- tin(II) selenide (SnSe), ultrathin sheet: HSE06@PBE calculated band gap 1.09 eV
- CsCl-type YPd: HSE06 calculated band gap 0.00 eV
- CrTeBr (space group R3m): r2SCAN+rVV10 calculated band gap 0.68 eV
- LaMn₂GeSi (space group I4mm): AM05 calculated band gap 0.00 eV
- Ga3Al5PAs7 (space group R3m), at 4.5 GPa: HSE06 calculated band gap 1.86 eV
- CaPd₅AlGa (space group Cmcm): r2SCAN-L calculated band gap 0.00 eV
- BeZnSiGeAs₄ (space group C2), ordered variant in C2: GW (G0W0@r2SCAN) calculated band gap 1.40 eV
- zinc monoselenide (ZnSe) (space group I4/m): HSE06 calculated band gap 2.38 eV; vs expt.: ZnSe (F-43m): band gap 2.58 eV (298 K, direct)
- NaLiZnTe₂ (space group P3m1), -1.5% biaxial strain parallel to (0001): HSE06 calculated band gap 1.86 eV
- TaPbC₂ (space group P3m1): rev-vdW-DF2 calculated band gap 0.00 eV
- Pd5In (space group Cmmm), +1.2% shear strain between [010] and [100]: vdW-DF-cx calculated band gap 0.00 eV
- Fe₄PtPdNi₂ (space group Cmmm), 2.5 GPa: HSE03 calculated band gap 0.00 eV
- Sr₁₂Ag₂MgIn (space group Cmmm): PBEsol calculated band gap 0.00 eV
- BaCa2Pb (space group Cmcm): HSE06 calculated band gap 0.00 eV
- MgGeO3 (space group R3), -2.4% biaxial strain in the (0001) plane: PBEsol calculated band gap 2.89 eV; vs expt.: unstrained MgGeO3 (Pbca): optical gap 5.68 eV (polycrystal, 295 K, diffuse reflectance)
- SnGe₅Pb₂ (space group Pmm2), uniaxial strain ∥ [001]: -2.25%, transverse dimensions constant: r²SCAN calculated band gap 0.00 eV